Calculated properties

CsBi3Se5 (space group Pnma), on the r2SCAN+rVV10 structure / HLE17 / theoretical smallest direct gap: 1.53 eV
Ni2B (space group I4/mcm) / HSEsol / average volume per atom: 8.3 Å³ per atom [experimental value: volume = 8.82 Å³/atom (diffraction)]
Be2(BO3)(OH) (space group Pbca) / r2SCANh (remark: of the electrons alone, at long wavelengths) / index of refraction (n): 1.58 / Δn: 0.0711 [experimental value: refractive index = 1.59 (hambergite, at 589 nm, mean refractive index), size of the birefringence = 0.072 (hambergite, single crystal, at 589 nm, natural mineral)]
BeAl2O4 (space group Pnma) / B3LYP / unit-cell edge length a: 9.453 Å / lattice parameter b: 5.501 Å / c: 4.437 Å [experimental value: a = 9.415 Å (X-ray diffraction, on the paper's own axes)]
paraelectric SbSI (space group Pnma) / rVV10 / unit-cell edge length a: 8.650 Å / lattice parameter b: 4.150 Å / c: 10.388 Å [experimental value: a = 8.49, b = 4.16, c = 10.1 Å (diffraction, on the paper's own axes)]
B20 manganese monosilicide / B3LYP / average volume per atom: 13.3 Å³ per atom [experimental value: volume = 11.82 Å³/atom (diffraction)]
rock-salt BaO (space group Fm-3m) / GGA-PBE / unit-cell edge length a: 5.571 Å [experimental value: a = 5.54 Å (NaCl type)]
cesium hydroxide (CsOH) (space group Cmc2_1) / GGA-PBEsol / E_f: -1.36 eV/atom [experimental value: CsOH (II): formation enthalpy = -407 kJ/mol]
molybdenum borocarbide (Mo2BC) (space group Cmcm) / HSE / C33: 636 GPa / C44: 194 GPa / C66: 204 GPa
Pr3Ga3Ge2O10S3 (space group P-62c), on the r2SCAN structure / G₀W₀@r2SCAN (remark: 4f levels left out) / theoretical bandgap energy: 5.28 eV
hübnerite (manganese tungstate) / HSE06, corrected for spin-orbit coupling / theoretical bandgap energy: 3.51 eV
zincospiroffite (Zn2Te3O8) / r2SCAN+D4 / total (electronic + ionic) dielectric constant: 16.8 [experimental value: static permittivity = 16.2 (polycrystal, microwave measurement)]
Cs2CdSn3Se8 (space group P2_12_12_1), on the r2SCAN+rVV10 structure / G₀W₀@HSE06 / theoretical bandgap energy: 2.64 eV [experimental value: band gap = 2.16 eV (orthorhombic)]
zircon-type ScPO4 (space group I41/amd) / LDA / NAC-corrected ω_max at Γ: 1204 cm-1
Li2In2SiS6 (space group Cc) / BLYP / average volume per atom: 24.5 Å³ per atom [experimental value: volume = 21.87 Å³/atom (296 K, diffraction)]
antifluorite magnesium germanide (space group Fm-3m) / LDA / E_f: -0.31 eV/atom [experimental value: formation enthalpy = -114 kJ/mol, or -0.394 eV/atom]